Computed values

formula  symmetry  system  theory  remark  result  experiment
Mn3Fe3SnGe (manganese iron tin germanide)  P-6m2  at 10 GPa  PBEsol  -  total magnetic moment per atom 1.25 μB per atom  -
B2 NiSi  -  -  PBE  -  density of states N(E) averaged over approximately EF ± 0.2 eV 0.319 states/eV per atom; ⟨vF⟩ 6.780 10⁵ m/s; relative energy E_rel (reference: Pnma structure) 218.4 meV/atom  -
SnSb (tin antimonide)  P6/mmm  -  LDA  without LO-TO splitting  maximum zone-center phonon frequency (no LO-TO splitting) 131 cm⁻¹  -
intermetallic CoAg  Pm-3m  -  PBEsol  -  formation energy per atom 0.58 eV atom⁻¹  -
In2Ga4As5Sb  P3m1  -1% uniaxial strain along [11-20]  HSE06  doubtful: the step to a band edge, which was taken from another method's bands, may not hold here  calculated VBM–CBM gap 0.00 eV  -
As2 C1 Ca3 Zr1  P-6m2  -  MACE-MPA-0 (machine-learned potential)  without LO-TO splitting  maximum zone-center phonon frequency (no LO-TO splitting) 387 cm⁻¹  -
RhAl3  P4/mmm  -  r2SCAN  without LO-TO splitting  maximum zone-center phonon frequency (no LO-TO splitting) 322 cm⁻¹  -
Ga4SeS3  P3m1  +1% biaxial strain in the (0001) plane  PET-OMat-S+D3(BJ) (machine-learned potential)  -  energy relative to the unstrained structure 1.867 meV/atom; avg. in-plane stress (+ = tension) 1.296 GPa  -
PbTaO3 (lead tantalum oxide)  Pm-3m  -  LDA  -  density of states N(E) averaged over approximately EF ± 0.2 eV 0.416 states/eV per atom  -
Pb2ZrHfO6 (lead zirconium hafnium oxide)  R3m  -  MACE-MPA-0 (machine-learned potential)  -  isotropic shear modulus μ (Hill approximation) 57.28 GPa; Young's modulus (Voigt–Reuss–Hill average) 149.2 GPa; elastic constant C11 231.5 GPa; elastic constant C12 96.82 GPa; elastic constant C13 77.99 GPa; elastic constant C33 179.8 GPa  -
VAlO3  R32  -  MACE-MPA-0 (machine-learned potential)  without LO-TO splitting  maximum zone-center phonon frequency (no LO-TO splitting) 705 cm⁻¹  -
t-Te  -  +2.25% uniaxial strain along [1-100]  PBE+D3  without LO-TO splitting  maximum zone-center phonon frequency (no LO-TO splitting) 128 cm⁻¹  unstrained Te (P3121): highest zone-centre phonon = 141.2 cm⁻¹ (powder, Raman)
Sn4ZnSe5 (tin zinc selenide)  I4/mmm  at 2 GPa  r2SCAN  -  volume strain εV -5.464 %  -
intermetallic Ni3Ga4  C2/m  on the lattice of Ni3Al4  PBE  -  density of states N(E) averaged over approximately EF ± 0.2 eV 0.495 states/eV per atom  -
Ge1 Si3 Ti2 V2  Pm  -  revPBE  -  density of states N(E) averaged over approximately EF ± 0.2 eV 0.694 states/eV per atom  -
C6 Si5 Sn1  P3m1  -  SevenNet-0 (machine-learned potential)  without LO-TO splitting  maximum zone-center phonon frequency (no LO-TO splitting) 849 cm⁻¹  -
HfPtSe4  P2/m  +2% biaxial strain in the (100) plane  PBE+D3(BJ)  -  distance from Se to its farthest first-shell neighbor 2.685 Å; strain component in the direction normal to (100) -2.028 %  -
intermetallic RuIr  Pm-3m  -  PBE  -  mass density 16.60 g/cc; mean nearest-neighbour distance 2.671 Å; unit cell dimension a 3.084 Å; shortest Ru nearest-neighbor distance 2.671 Å  -
Rb4SnO4 (rubidium tin oxide)  P-1  +1% uniaxial strain along [100]  MACE-MPA-0 (machine-learned potential)  -  cell volume per atom 24.0 Å³/atom  unstrained Rb4SnO4 (P-1): volume = 22.45 Å³/atom (293 K, diffraction)
AlGaO3 (aluminum gallium oxide)  R3c  +2% biaxial strain in the (11-20) plane  GW (G0W0@PBE)  -  calculated VBM–CBM gap 5.81 eV  AlGaO3 (alloy, R-3c): band gap = 6.45 eV (film, XPS energy-loss onset)
RuCo2Si6 (ruthenium cobalt silicide)  P-3m1  +2% biaxial strain in the (11-20) plane  PBEsol  -  unit cell dimension a 3.811 Å; lattice parameter c 9.839 Å; mass density 5.313 g/cc; mean nearest-neighbour distance 2.302 Å; smallest first-neighbour distance of ruthenium 2.438 Å; distance from Ru to its farthest first-shell neighbor 2.553 Å  -
C1 Ge1 Si2  P3m1  -0.5% biaxial strain in the (0001) plane  PET-OMAD-S (machine-learned potential)  -  energy relative to the unstrained structure 0.336 meV/atom; avg. in-plane stress (+ = tension) -0.706 GPa  -
cubic LaAlO3  -  on the lattice of LaFeO3  PBEsol  -  mean nearest-neighbour distance 2.061 Å; average Al-site bond length (6 nearest neighbors) 1.904 Å  -
intermetallic Gd2MnCoPb2  P-4m2  -  r2SCAN  -  density of states at the Fermi level 0.613 states/eV per atom; degree of spin polarisation around EF -50.42 %; highest spin moment of any atom 7.074 μB  -